TaNbCN (R3m, No. 160) / DFT (r2SCAN) (remark: doubtful: it includes the strain energy of another functional's geometry) / ΔEf: -0.95 eV/atom
Co (Fm-3m), (111) surface, 14.0 Å film / DFT (LDA) (remark: doubtful: it includes the strain energy of another functional's geometry) / surface energy per unit area: 2.97 J m-2 [experimental value: Co (Fm-3m): mean surface energy = 1.95 J/m² (solid-vapour, near melting point)]
YIn2N3 (Immm, No. 71) / DFT (PBEsol) (remark: doubtful: it includes the strain energy of another functional's geometry) / ΔEf: -0.53 eV/atom
RuCoSi2 (P21, No. 4) / DFT (PBEsol) / volume per atom: 11.9 Å^3/atom
ordered PdSi0.5Ge0.5 (Pmc21, No. 26) / DFT (r2SCAN) (remark: doubtful: it includes the strain energy of another functional's geometry) / ΔEf: -0.45 eV/atom
YAl3O6 (R3, No. 146), V_{Y}^{0} defect, 40-atom cell / optB86b-vdW / total magnetization of the cell: 2.993 Bohr magnetons / largest single-site spin moment (m_max): 0.396 Bohr magnetons
Zr4CN3 (Cmmm, No. 65), S_{N} defect (site 2 of 2), 1 in 12 / MACE-MPA-0 (machine-learned potential) / substitution energy: 1.42 eV
Ta4VC5 (Immm, No. 71) / PET-OMat-S (machine-learned potential) / volume per atom: 10.9 Å^3/atom
ordered Mg0.5Cd0.5Te (P-4m2, No. 115), Bi_{Mg} defect, 1 in 8 / DFT (PBE) (remark: doubtful: it includes the strain energy of another functional's geometry) / substitution energy: 3.19 eV
rock salt ScAs / vdW-DF-C09 / N(E) within ~0.4 eV of EF: 0.144 states/eV per atom
CuInGeSe4 (I-4, No. 82) / DFT (r2SCAN) / computed widest gap in the density of states around EF: 1.049 eV / computed energy of the lowest unoccupied state relative to the highest occupied state: 1.049 eV [experimental value: CuInGeSe4 (tetragonal): band gap = 1.26 eV]
LaMnAs, (100) film, about 8 Å thick (on the ordered crystal's own axes), with Y for the outermost La / DFT (PBEsol) / magnetic moment per atom: 0.51 Bohr magnetons per atom
Pb4Hf2ZrSnO12 (Amm2, No. 38) / DFT (PBEsol) / electron effective mass: 0.32 m0
Cd2SnO4, (010)-oriented film, about 10 Å thick, with Mg for the outermost Cd / PBEsol+U / conduction band minimum below the vacuum level: 5.16 eV
HfTaCN (P1, No. 1) / DFT (PBEsol) / a: 3.099 angstrom / b lattice parameter: 5.389 angstrom / c-axis lattice parameter: 8.210 angstrom
NbW6 (Fmmm, No. 69) / SCAN (remark: doubtful: the average over energy may be far from the value at the Fermi level itself, and can even change the other way) / N(E) within ~0.4 eV of EF: 0.423 states/eV per atom
CdSn5O6 (Pmm2, No. 25), F_{O} defect (site 1 of 4), 1 in 12 / rVV10 / N(E) within ~0.4 eV of EF: 0.120 states/eV per atom
Sb2Te3 (Immm), (010) surface, 9.4 Å film / DFT (LDA) / work function φ: 4.46 eV [experimental value: Sb2Te3 (R-3m): work function = 4.45 eV (bulk material)]
Hf5CN4 (I4/m) / PET-OMAD-S (machine-learned potential) / elastic stiffness c44: 133.1 GPa / Hill-averaged Poisson ratio: 0.239 / speed of sound (longitudinal, polycrystalline): 5.911 km s⁻¹ / transverse sound velocity vt of the polycrystalline aggregate: 3.461 km s⁻¹ / Debye temperature (elastic): 505.6 K
Hf8N5 (P-4m2, No. 115), C_{N} defect (site 3 of 4), 1 in 10 / DFT (r2SCAN) / a: 4.495 angstrom / c-axis lattice parameter: 9.170 angstrom / mean distance between the dopant and its 6 nearest neighbours: 2.235 angstrom / volume change per atom: 0.742 %
ordered TiSi0.5Ge0.5 (Pmmm, No. 47), V_{Si}^{0} defect, 32-atom cell, from the pure elements / PET-MAD-S 1.6 (machine-learned potential) / E_f: 1.34 eV
MgGeN2 (P3m1, No. 156), (11-20) surface, 6.4 Å film / PBE0@PBE / ionization potential (IP): 6.33 eV
ordered AlP0.8As0.2 (R3m, No. 160), (11-20) surface, 3.9 Å film / PET-OMat-S (machine-learned potential) / surface energy per unit area: 0.67 J m-2
CoNiCu (I4mm), (110) surface, 3.5 Å film / DFT (PBEsol) / N(E) within ~0.2 eV of EF: 1.065 states/eV per atom / spin polarisation near the Fermi level: -62.29 % / largest single-site spin moment (m_max): 1.820 Bohr magnetons
ordered Al0.5Ga0.5As (Cm, No. 8), Hg_{Ga} defect (site 3 of 3), 1 in 9 / SevenNet-0 (machine-learned potential) / substitution energy: 1.02 eV
In9Al2GaN12 (P31m) / DFT (LDA) / volume per atom: 14.1 Å^3/atom
FeSi-type RuSi (P213, No. 198), Ru_{Si}^{0} defect, 32-atom cell, Si-rich / DFT (PBEsol) / E_f: 4.54 eV
LaBi2GaBr3 (P4/mmm, No. 123) / DFT (PBEsol) / volume per atom: 32.8 Å^3/atom
Ta3NbN4O4 (Cm), C substituting for N (next to 1 Nb and 1 Ta), 8.33% C / DFT (r2SCAN) / a: 13.14 angstrom / b lattice parameter: 3.864 angstrom / c-axis lattice parameter: 6.756 angstrom / mean distance between the dopant and its 2 nearest neighbours: 1.997 angstrom / volume change per atom: 0.655 %
Ge2PBr (Pmn21, No. 31), 2D sheet, 1 layer / rev-vdW-DF2 / mean nearest-neighbour distance: 2.499 angstrom / distance between the outermost atomic planes: 8.613 angstrom / a: 3.758 angstrom / b lattice parameter: 4.501 angstrom
γ-LiAlO2 / DFT (PBEsol) / volume per atom: 10.5 Å^3/atom [experimental value: volume = 10.43 Å³/atom (345 K, diffraction)]
ordered In0.6Al0.4P0.6As0.4 (Cm, No. 8) / DFT (PBE) / electron effective mass: 0.07 m0